TaV4Pd (Cmmm) was studied in PBEsol, where its cell volume per atom equals 14.0 A^3/atom.
Within OFR2, Zr2N (P-3m1) is found to have a cell volume per atom of 16.1 A^3/atom.
Within MACE-MPA-0 (machine-learned potential), AgInSn (R3m) is found to have a cell volume per atom of 24.0 A^3/atom.
Within r2SCAN, Sr2MgNiIn6 (P-3m1) is found to have a cell volume per atom of 26.4 A^3/atom.
RuPd8 (I4/mmm) was studied in r2SCAN (remark: doubtful: the cells may be in different spin or electronic states, so their differences needn't come from the stated change), where its cell volume per atom equals 15.0 A^3/atom.
YAuSi (P63mc) was studied in optB88-vdW (remark: doubtful: it relaxed to a cell whose proportions differ from the given one's by over 8%), where its cell volume per atom equals 20.6 A^3/atom. As measured, it has a volume of 20.03 Å³/atom (diffraction).
Within MACE-MPA-0 (machine-learned potential), NbW3Pt2Al6 (R3m) is found to have a cell volume per atom of 14.7 A^3/atom.
Within SevenNet-0 (machine-learned potential), TaNb3Zn4 (I4mm) (remark: doubtful: it relaxed to a cell whose proportions differ from the given one's by over 8%) is found to have a cell volume per atom of 16.9 A^3/atom.